* magnesium silicon nitride in P3m1: PET-OMat-S+D3(BJ) (machine-learned potential) heat of formation -1.0 eV per atom
* As1 Br1 W1 in P3m1: PBE+D3(BJ) heat of formation 0.1 eV per atom
* TiO2 in P3221: r²SCAN (remark: doubtful: it includes the strain energy of another functional's geometry) heat of formation -3.2 eV per atom; vs lab value: TiO2 (phase not stated): formation enthalpy -944.7 kJ/mol (298 K)
* Ca2ScNbO6 in P4/mmm: MACE-MPA-0+D3(BJ) (machine-learned potential) heat of formation -3.2 eV per atom
* Br1 N2 P1 Ta2 in Pc: GGA-PBEsol (remark: doubtful: it includes the strain energy of another functional's geometry) heat of formation -0.7 eV per atom
* Ta2VCN2 in Amm2: PET-MAD-S 1.6 (machine-learned potential) heat of formation -1.0 eV per atom
* S3 Te1 Ti1 W1 in P3m1: PBE+D3(BJ) heat of formation -0.8 eV per atom
* Cl4 Eu1 Zn1 in Pnna: PBE+U heat of formation -2.2 eV per atom
* YScTa2O8 in C2: LDA heat of formation -3.6 eV per atom
* NaO3F in P213: SevenNet-l3i5 (machine-learned potential) heat of formation -0.4 eV per atom
* Ag1 Al1 O8 Te2 in P2/c: r2SCAN+rVV10 (remark: doubtful: it includes the strain energy of another functional's geometry) heat of formation -1.4 eV per atom
* Al9 Nb1 Ta1 Ti1 in Fmm2: GGA-PBE heat of formation -0.4 eV per atom
* Cd4Cr6O13 in I-43m: PBE+U heat of formation -1.6 eV per atom
* Al1 As1 Ga1 Sb1 in P3m1: GGA-PBEsol heat of formation -0.2 eV per atom
* N5 Ta3 Zr2 in R-3m: MACE-MPA-0 (machine-learned potential) heat of formation -1.3 eV per atom
* Mo1 Ni1 Ru2 in P-6m2: GGA-PBEsol heat of formation 0.1 eV per atom
* K2NiF6 in Fm-3m: GGA-PBEsol heat of formation -2.2 eV per atom; vs lab value: formation enthalpy -1963 kJ/mol, or -2.261 eV per atom (at 298 K, by solution calorimetry)
* Hg1 La3 in P6_3/mmc: GGA-PBEsol heat of formation -0.2 eV per atom
* H1 Li1 O10 P3 V1 in C2: GGA-PBE (remark: doubtful: it includes the strain energy of another functional's geometry) heat of formation -2.1 eV per atom
* Si4 Ti1 V1 in F222: LDA heat of formation -0.6 eV per atom
* ordered Ga0.5Al0.5As in Ima2: PET-MAD-S 1.6 (machine-learned potential) heat of formation -0.5 eV per atom
* Al2 Ga1 In1 O6 in R3: LDA heat of formation -2.8 eV per atom
* Co1 Ru1 Si4 in R-3m: GGA-PBEsol (remark: doubtful: it includes the strain energy of another functional's geometry) heat of formation -0.4 eV per atom
* Ga1 O6 Y3 in R3: GGA-PBE heat of formation -3.1 eV per atom
* LaCoIn2 in Cmcm: GGA-PBE heat of formation -0.2 eV per atom
* Al2 Ba1 Hf1 O6 in P4/mmm: MACE-MPA-0 (machine-learned potential) heat of formation -3.0 eV per atom
* Eu1 O6 Sr2 W1 in P2_1/c: PBE+U heat of formation -3.0 eV per atom
* Ca2SeTe in R3m: r²SCAN heat of formation -1.8 eV per atom
* TiSi3O8 in P3m1: r²SCAN (remark: doubtful: it includes the strain energy of another functional's geometry) heat of formation -3.1 eV per atom
* Ga1 In1 O6 Sc2 in R3: GGA-PBEsol (remark: doubtful: it includes the strain energy of another functional's geometry) heat of formation -2.7 eV per atom
* SrMgCuP2 in P3m1: MACE-MPA-0 (machine-learned potential) heat of formation -0.7 eV per atom
* Ag2 C1 Sr2 Te1 in P-6m2: PW91 (remark: doubtful: it includes the strain energy of another functional's geometry) heat of formation 0.0 eV per atom